Computed values

| formula | symmetry | case | functional | remark | result | experiment |
|---|---|---|---|---|---|---|
| trigonal Cd2ZnSe3 (11-20) surface | P3m1, trigonal | 8.4 Å film | HISS | - | computed band gap 2.75 eV | bulk Cd2ZnSe3 (alloy, P63mc): band gap = 1.99 eV (295 K, photoluminescence) |
| rhombohedral CaZrP2 (11-20) surface | R3m, rhombohedral | 7.6 Å film | hybrid DFT (HSE06) | - | computed band gap 0.64 eV | - |
| Ir2PdGa3 | P4/mmm | (101) surface, 14.0 Å film | DFT (r2SCAN) | - | vacuum work function 4.34 eV | - |
| orthorhombic Nb6Mo5Al (001) surface | Immm, orthorhombic | 20.3 Å film | optB88-vdW | - | density of states within about 0.2 eV of the Fermi energy 0.807 states/eV per atom | - |
| rhombohedral BaSrSeTe | R3m, rhombohedral | - | DFT-PBEsol | - | computed direct band gap 2.014 eV | - |
| TiV5 | - | film with its surfaces parallel to the (110) planes, about 14 Å thick ({211} on the underlying cubic axes), with Nb for the outermost V | DFT-PBEsol | - | average distance from each atom to its closest neighbor 2.514 Å; out-of-plane distance between the outermost atoms 13.39 Å; distance from a substituted site to the nearest host atom in the film 2.505 Å | - |
| PdTe2 | Pa-3 | S substituting for Te, 1 in 16 | PET-OMAD-S (machine-learned potential) | - | ΔE_sub 0.32 eV | - |
| trigonal Rb2MgCrH6 | P-3m1, trigonal | - | DFT-PBEsol | - | enthalpy of formation -0.18 eV atom⁻¹ | - |
| tetragonal Sc2V2GeSi | P4mm, tetragonal | v_{Sc}× center (9-fold site), 24-atom cell | DFT-PBEsol | - | density of states within about 0.4 eV of the Fermi energy 0.803 states/eV per atom; maximum atom-resolved spin moment 0.000 Bohr magnetons | - |
| orthorhombic Ba5Pt2In | Fmmm, orthorhombic | Ge_{In} center, 1 in 4 | PET-OMAD-S (machine-learned potential) | - | ΔE_sub -0.28 eV | - |
| Co4N | Pm-3m | Cl substituting for N, 1 in 8 | MACE-MPA-0 (machine-learned potential) | doubtful: a label or description may not fit the structure that was computed | ΔE_sub 2.99 eV | - |
| monoclinic CdSnSiO5 | C2/c, monoclinic | - | DFT (r2SCAN) | - | computed width of the largest electronic gap close to EF 3.082 eV; computed occupied-unoccupied gap 3.082 eV | - |